Calculated properties

compound	symmetry	system	measured	functional	remark	result
1T-PtSSe	-	nanosheet, 5-layer stack	-	PBE+D3(BJ)	-	cleaving energy 0.8 J/m²
CuPt-type In0.5Al0.5P(11-20) surface	-	4.0 Å thick film	In0.5Al0.5P (alloy, F-43m): smallest direct gap = 2.69 eV (film, 5 K)	HSE06@PBE	-	calculated energy gap 2.8 eV
SiO2(010) surface	Pna2_1	10.6 Å thick film	SiO2 (amorphous): ionisation energy = 9.4 eV	GGA-PBE	-	E_vac − E_VBM 8.1 eV
ordered Sc2Se0.5S2.5	-	neutral vacant S site (Va_S) (site 3 of 5) in a sheet, 30-atom simulation cell	-	r²SCAN+D3(BJ)-ATM	-	calculated maximum gap around the Fermi energy 1.627 eV; calculated energy separation between the highest filled and lowest empty states 0.136 eV
ordered Mg0.8Zn0.2O	I4/m	Li dopant on a Zn site (Li_Zn), 1/4 substitution	-	r²SCAN	-	cell spin magnetic moment 0.996 μ_B; max. atomic spin moment m_s 0.143 μ_B
ordered ZnS0.5Se0.5(11-20) surface	P3m1	4.0 Å thick film	-	PBEsol+D3(BJ)	-	E_vac − E_VBM 6.1 eV
K2Mg3Ga3	R3m	neutral vacant Mg site (Va_Mg) (next to 4 Ga, 4 K and 6 Mg), 32-atom simulation cell	-	GGA-PBEsol	-	D(E) averaged from about 0.4 eV below to about 0.4 eV above E_F 0.371 states/eV per atom
TiGeSi	Fdd2	(100) surface, 6.2 Å film	-	PW91	doubtful: it includes the strain energy of another functional's geometry	surface energy γ 1.7 J/m²
cubic Si3N4	-	neutral vacant N site (Va_N), supercell of 28 atoms, under silicon-rich conditions	-	GGA-PBEsol	doubtful: it includes the strain energy of another functional's geometry	energy of formation 3.2 eV
ordered Hf0.5Zr0.5Si0.75Ge0.25O4	P-4m2	-	-	GGA-PBEsol	-	ΔH_f -3.1 eV atom⁻¹
AgCuSnSe3	Cm	-	-	GGA-PBEsol	-	volume 25 Å3/atom
ZrSeTe	P3m1	neutral vacant Te site (Va_Te), 27-atom simulation cell	-	PBE+D3(BJ)	-	D(E) averaged from about 0.4 eV below to about 0.4 eV above E_F 0.378 states/eV per atom
TiSiO4	I4_1md	-	-	MACE-MPA-0+D3(BJ) (machine-learned potential)	doubtful: the cell and its end members may not have kept one structure	energy relative to the composition-weighted average of TiO2 and SiO2 in their P42/mnm forms 54.57 meV atom⁻¹
mitrofanovite Pt3Te4	-	neutral vacant Pt site (Va_Pt) (next to 3 Pt and 3 Te), supercell of 28 atoms, under tellurium-rich conditions	-	GGA-PBEsol	doubtful: it includes the strain energy of another functional's geometry	energy of formation 1.4 eV
GaAl3O6	R3	Si substituting for Ga, 1 in 4	-	RPBE	doubtful: it includes the strain energy of another functional's geometry	ΔE_sub 1.6 eV
WMoO6	P4/n	N substituting for O (next to 1 Mo), 8.33% N	-	PBE0	-	calculated maximum gap around the Fermi energy 0.453 eV; calculated energy separation between the highest filled and lowest empty states 0.000 eV; cell spin magnetic moment 1 μ_B; max. atomic spin moment m_s 0.488 μ_B
ordered In0.5Ga0.5S0.125Se0.875	Pm	Pb dopant on a Ga site (Pb_Ga) (site 2 of 4), dopant: Pb, 12.5%	-	LDA	doubtful	cell spin magnetic moment 0.256 μ_B; max. atomic spin moment m_s 0.047 μ_B
ordered Hf0.5Ti0.5O2(010) surface	P2_1/m	3.6 Å thick film	-	GGA-PBE	-	mean distance to the closest neighbouring atom 1.875 angstrom; distance between the top and bottom atomic planes of the slab 2.582 angstrom; shortest interatomic distance d_min 1.807 angstrom
ZrSnS2Se2	Pm	nanosheet, 1L	-	LDA	-	cleaving energy 0.2 J/m²
TaWMoN3	P3m1	neutral Mo-on-W antisite (Mo_W), 24-atom simulation cell	-	GGA-PBEsol	-	D(E) averaged from about 0.4 eV below to about 0.4 eV above E_F 0.463 states/eV per atom
Hf4TiC2N3	Cm	Ta substituting for Hf (site 2 of 4), 1 in 12	-	r²SCAN	-	D(E) averaged from about 0.4 eV below to about 0.4 eV above E_F 0.251 states/eV per atom
Ru2Al3	-	(001) film, about 7 Å thick, with Co for the outermost Al	-	GGA-PBEsol	-	magnetization M 1.1 μB per atom
PdCrSb2(10-10) surface	P-3m1	3.5 Å thick film	-	GGA-PBEsol	-	magnetization M 1.0 μB per atom
SnO2	P63mc	-	SnO2 (P42/mnm): density = 6.95 g/cm³ (298 K)	r²SCAN+D3(BJ)	-	cell parameter a 3.206 angstrom; cell length c 8.671 angstrom; calculated density 6.484 g/cc; mean distance to the closest neighbouring atom 2.094 angstrom; mean interlayer d-spacing 4.336 angstrom